| Formula | Symmetry | Case | Method | Remark | Ionization potential (IP) [eV] | measured |
|---|---|---|---|---|---|---|
| alpha-LiSiNO(100) slab | - | 7.9 Å thick film | r2SCAN meta-GGA | - | 6.19 | - |
| InI(001) slab | Cmcm, orthorhombic | 9.4 Å thick film | DFT (PBE) | - | 5.24 | - |
| HfGeO4(101) slab | I4_1/a, tetragonal | 8.8 Å thick film | HSE06@PBE | - | 7.53 | - |
| HInO2(100) slab | Pmn2_1, orthorhombic | 8.3 Å thick film | PBE0@PBE | - | 7.89 | - |
| BiSbSTe2 | R3m | sheet, 3 layers | HSE06@PBE | doubtful | 4.81 | - |
| LuF3(10-10) slab | P-3m1, trigonal | 9.9 Å thick film | PBE+D3(BJ) | - | 8.69 | - |
| HfO2 | P42/nmc | (100) surface, 8.9 Å film | HSE06@PBE | - | 6.24 | - |
| As4Se3S3 | - | freestanding sheet | DFT (PBEsol) | doubtful | 5.36 | - |
| lautite (CuAsS) | - | (010) face, 5.7 Å thick film | r2SCAN meta-GGA | - | 5.09 | - |
| wurtzite H4NF(10-10) slab | - | 11.3 Å thick film | DFT-LDA | - | 7.12 | - |
| GaAl2P3 | Imm2 | (010) surface, 17.4 Å film | DFT (PBEsol) | - | 5.54 | - |
| Li3PS4(100) slab | I-42m, tetragonal | 8.3 Å thick film | PW91 | - | 5.50 | - |
| InBiSe2Te | R3m, rhombohedral | freestanding sheet, 1 monolayer | DFT (PBEsol) | doubtful | 5.71 | - |
| α-quartz SiO2(0001) slab | - | 7.3 Å thick film | DFT (PBEsol) | - | 8.51 | SiO2 (amorphous): ionisation energy = 9.4 eV |
| ferroelectric LiNbO3 | R3c | (11-20) surface, 5.1 Å film | DFT (PBEsol) | - | 6.37 | - |
| MoWSTe3 | Pmc2_1, orthorhombic | freestanding sheet, 1 monolayer | vdW-DF-C09 | doubtful | 4.79 | - |
| AlBN2 | Cm | (010) surface, 5.4 Å film | DFT-LDA | - | 5.35 | - |
| GeSc2Se2Te2(010) slab | Imm2, orthorhombic | 8.5 Å thick film | PW91 | - | 4.76 | - |
| TiHgN2(11-20) slab | P3m1, trigonal | 3.4 Å thick film | DFT-LDA | - | 4.77 | - |
| Si3C2Ge(100) slab | Imm2, orthorhombic | 9.7 Å thick film | DFT-LDA | - | 5.34 | - |
| AlB3N3P(010) slab | Cm, monoclinic | 7.0 Å thick film | LAK | - | 5.21 | - |
| SnZrS4 | P2/m, monoclinic | freestanding sheet, N = 3 layers | DFT-LDA | - | 6.73 | - |
| GeCrTe3 | R-3, rhombohedral | freestanding sheet, 1 monolayer | HSE06 hybrid DFT | - | 5.16 | - |
| W2Se3S | Cm, monoclinic | freestanding sheet, N = 2 layers | DFT-LDA | doubtful | 5.57 | - |
| Al2Ga2PN3(110) slab | Fmm2, orthorhombic | 11.9 Å thick film | DFT (PBE) | - | 4.50 | - |
| Al2ScP3(11-20) slab | P-6m2, hexagonal | 3.6 Å thick film | DFT (PBE) | - | 5.15 | - |
| ilmenite-type SnCaO3(0001) slab | - | 5.1 Å thick film | DFT (PBEsol) | - | 4.00 | SnCaO3 (Pnma): ionisation energy = 8.305 eV (film, 12 nm, in situ UPS) |
| Li2O | Fm-3m | (111) surface, 10.5 Å film | MS2 | - | 3.95 | - |
| thortveitite-type Mg2As2O7(110) slab | - | 5.1 Å thick film | revTPSS | doubtful: the cells may differ in a second way, such as a distortion that only some of them made, so their differences needn't come from the stated change | 7.69 | - |
| Li2ClI(11-20) slab | R-3m, rhombohedral | 10.0 Å thick film | DFT (PBE) | - | 5.77 | - |
| AlB2N3(100) slab | I-4m2, tetragonal | 8.1 Å thick film | DFT (PBEsol) | - | 5.40 | - |
| r-BN | R3m, rhombohedral | freestanding sheet, N = 4 layers | r2SCAN+rVV10 | doubtful | 5.73 | - |